| compound | symmetry | case | lab value | method | remark | result |
|---|---|---|---|---|---|---|
| CsRbAu2 | I41/amd | - | - | DFT (PBE) | - | density 5.26 g/cm3; decomposition energy ΔE_d (compound minus competing phases) 14 meV/atom; cohesive energy E_c 2.18 eV per atom |
| Ir3Fe | Pmm2 | - | - | DFT (r2SCAN) | - | μ_0M_s 0.00 T; magnitude of the spin polarisation P at the Fermi energy 0.0 %; energy of the lowest non-ferromagnetic order relative to the ferromagnetic state -80 meV per magnetic atom |
| NiNp | Fd-3m | no spin | - | DFT (r2SCAN) | - | heat of formation -0.13 eV per atom |
| BaTl4SI4 | I4/mmm | - | - | hybrid DFT (HSE06) | - | calculated minimum direct band gap 2.56 eV |
| Ni2Cu2NaTe3 | P-6m2 | - | - | DFT (r2SCAN) | - | heat of formation -0.24 eV per atom |
| MnSrAsF | P4/nmm | double counting: following, kelvin: 600 | - | PBEsol+DMFT at 600 K | - | magnetic-ion share of the DMFT DOS at the gap edge where that share is smaller (0 if gapless or if a wide band sets the gap) 42 % |
| WIn6O12 | R-3 | - | volume = 12.19 Å³/atom (diffraction) | DFT (r2SCAN) | - | cell volume per atom 12.3 Å³/atom |
| RuRhO4 | P2_1/c | - | - | DFT (r2SCAN) | - | net magnetic moment μ 0.00 μB per atom |
| AgTcCl6 | P-1 | - | - | DFT (r2SCAN) | - | heat of formation -0.80 eV per atom |
| germanous chloride | Pnma | - | - | DD-RSH-CAM with spin-orbit coupling | - | calculated DD-RSH-CAM minimum direct gap minus fundamental gap 0.07 eV |
| ordered In0.5Al0.5Sb | I-42d | - | - | HSEsol | - | calculated minimum direct band gap 1.38 eV; calculated band gap including spin-orbit coupling 1.15 eV; density 5.14 g/cm3; decomposition energy ΔE_d (compound minus competing phases) 0 meV/atom |
| USb | R-3m | - | USb (Fm-3m): volume = 29.45 Å³/atom (diffraction) | r2SCAN+rVV10 | - | cell volume per atom 31.0 Å³/atom |
| CsVCl6 | R-3m | - | - | r2SCAN+rVV10 | - | cell volume per atom 27.4 Å³/atom |
| Pt5AgAs | P4/mmm | - | - | DFT (r2SCAN) | - | heat of formation -0.11 eV per atom |
| IrLaH5 | Immm | - | - | DFT (r2SCAN) | - | density 8.11 g/cm3; decomposition energy ΔE_d (compound minus competing phases) 35 meV/atom; cohesive energy E_c 3.84 eV per atom; density of states at the Fermi energy 0.06 per eV per atom |
| Ga2CoTi6 | P-62m | - | - | DFT (PBE) | - | heat of formation -0.37 eV per atom |
| KF2 | I4/mmm | - | - | PBE0 | - | calculated minimum direct band gap 5.05 eV; density 2.43 g/cm3; decomposition energy ΔE_d (compound minus competing phases) -10 meV/atom |
| beryllium chromate | I-4 | no spin | - | DFT (PBE) | - | calculated band gap 2.42 eV |
| TmSI | Pmmn | - | - | DFT (PBE) | 4f moments left out | net magnetic moment μ 0.00 μB per atom |
| diiron trioxide | C2/m | - | Fe2O3 (R-3c): cohesive energy = 5.04 eV per atom (heats of formation); Fe2O3 (hematite, R-3c): density = 5.26 g/cm³ (specific gravity) | DFT (PBE) | - | density 4.84 g/cm3; decomposition energy ΔE_d (compound minus competing phases) 14 meV/atom; cohesive energy E_c 5.11 eV per atom |
| ordered Sn0.5Ge0.5Te | Pmn2_1 | - | - | rev-vdW-DF2 | - | net magnetic moment μ 0.00 μB per atom |
| BeCuRb2Cl6 | P2_1/m | bands: r2scan, kelvin: 600 | - | r2SCAN+DMFT on the frontier bands at 600 K | - | instantaneous local magnetic moment along one axis from DMFT on the frontier bands 1 μ_B |
| NaV2O4 | Cmcm | no spin | - | DFT (r2SCAN) | - | density 4.68 g/cm3; cohesive energy E_c 5.53 eV per atom; density of states at the Fermi energy 0.519 per eV per atom |
| dicalcium magnesium disilicate | C2/c | - | - | hybrid DFT (HSE06) | - | net magnetic moment μ 0.00 μB per atom |